DFT results

When Be2Sn2P3Sb [C2, no. 5] is calculated with GGA-PBEsol, the volume is 21.3 Å³/atom. We ran r²SCAN on BaSrPtI [P2_1/m, no. 11] and found that its volume is 35.4 Å³/atom. When Fe4Ir [I4/m] is calculated with GAM, the volume is 12.8 Å³/atom. We ran HISS+SOC on Ag2ZnF4 [I-4, no. 82] and found that its volume is 21.2 Å³/atom. We ran r2SCAN+SOC on Rb2KPdCl5F [Cm] and found that its volume is 27.4 Å³/atom. When InAsSSe3 [P1, no. 1] is calculated with r2SCAN0, the volume is 28.7 Å³/atom. We ran r²SCAN on Sc2InAlN4 [R-3m] (-1.5% biaxial strain in the (0001) plane) and found that its volume is 10.7 Å³/atom. We ran GGA-PBEsol on Mg3Cd2Se5 [I-4m2] and found that its volume is 26.9 Å³/atom. We ran PET-MAD-S 1.6 (machine-learned potential) on LiZn3 [P6_3/mmc, no. 194] and found that its volume is 13.8 Å³/atom. When Ag4TeSe5 [I4/m, no. 87] is calculated with SevenNet-l3i5 (machine-learned potential), the volume is 22.8 Å³/atom. When Hf2RuSi2 [Immm, no. 71] is calculated with r2SCAN+rVV10, the volume is 16.1 Å³/atom. We ran GGA-PBEsol on ReNi8 [I4/mmm] and found that its volume is 10.8 Å³/atom. When Ta2O5 [Pbam, no. 55] is calculated with GGA-PBEsol, the volume is 17.4 Å³/atom. Experimentally, Ta2O5 (Pmmm) has a volume of 12.73 Å³/atom (diffraction). We ran GGA-PBEsol on YAuO2 [P63/mmc] and found that its volume is 16.2 Å³/atom. We ran OFR2 on NbRhCu [I4mm, no. 107] and found that its volume is 14.4 Å³/atom. When SrPdCuZn [R3m, no. 160] is calculated with vdW-DF3-opt2, the volume is 20.9 Å³/atom. When NaScBi2O6 [R3, no. 146] ((0001) in-plane biaxial strain of +1.5%) is calculated with GGA-PBEsol, the volume is 14.2 Å³/atom. We ran rVV10 on W2O2I3Br5 [P1, no. 1] and found that its volume is 28.4 Å³/atom. When Ir5Ni [P4/mmm, no. 123] ((110) in-plane biaxial strain of +1%) is calculated with SevenNet-0 (machine-learned potential), the volume is 14.0 Å³/atom. We ran SCAN on BaPdGe3 [I4mm] (at 0.5 GPa) and found that its volume is 21.4 Å³/atom. When Li2SrGeS4 [I-42m] is calculated with r²SCAN, the volume is 21.0 Å³/atom. In the lab, it shows a volume of 20.73 Å³/atom (293 K, diffraction). We ran vdW-DF-cx on CaLaAuZn [F-43m, no. 216] and found that its volume is 24.4 Å³/atom. We ran GGA-PBEsol on AuGaSe2 [P4_2/m, no. 84] ((110) in-plane biaxial strain of +2%) and found that its volume is 29.9 Å³/atom. We ran r²SCAN on ScTiCu4Al2 [P4/mmm, no. 123] and found that its volume is 14.0 Å³/atom. When KLa2NbO6 [C2/m, no. 12] ((010) in-plane biaxial strain of -1.5%) is calculated with GGA-PBEsol, the volume is 15.1 Å³/atom. We ran PET-OMat-S (machine-learned potential) on LiCuIn2TeSe3 [Cm, no. 8] and found that its volume is 27.5 Å³/atom. We ran vdW-DF-cx on MoRh2Zn [P4/mmm, no. 123] and found that its volume is 13.9 Å³/atom. When In4Al2NSbAs4 [Pm, no. 6] (+1.5% axial strain in the [100] direction) is calculated with r²SCAN, the volume is 25.2 Å³/atom. We ran MACE-MPA-0 (machine-learned potential) on Ba2TiTaO6 [Fm-3m] and found that its volume is 13.8 Å³/atom. We ran AM05 on AgRbBi2S4 [C2] and found that its volume is 29.4 Å³/atom. When Al4NAs3 [Amm2] (+1% biaxial strain in the (001) plane) is calculated with GFN1-xTB (tight binding) (remark: doubtful: it relaxed to a cell whose proportions differ from the given one's by over 8%), the volume is 18.3 Å³/atom. We ran r2SCAN+D3(BJ) on Mo2SSe2Te [R3m] and found that its volume is 20.8 Å³/atom.